DFT results

an optimally tuned hybrid run on BeO (beryllium oxide) (P63mc) finished: computed bandgap = 11.45 eV [experiment: BeO (wurtzite, P63mc): band gap 10.6 eV]
HSE06 run on La3ScO6 (R-3) finished: computed bandgap = 5.63 eV
r²SCAN+rVV10 run on sulvanite Cu3VS4 (P-43m) finished: computed bandgap = 1.19 eV [experiment: optical gap 1.3 eV (at an unstated temperature, by infrared absorption)]
DD-r²SCANH run on NaLi(HSO4)2 (P1) finished: computed bandgap = 10.62 eV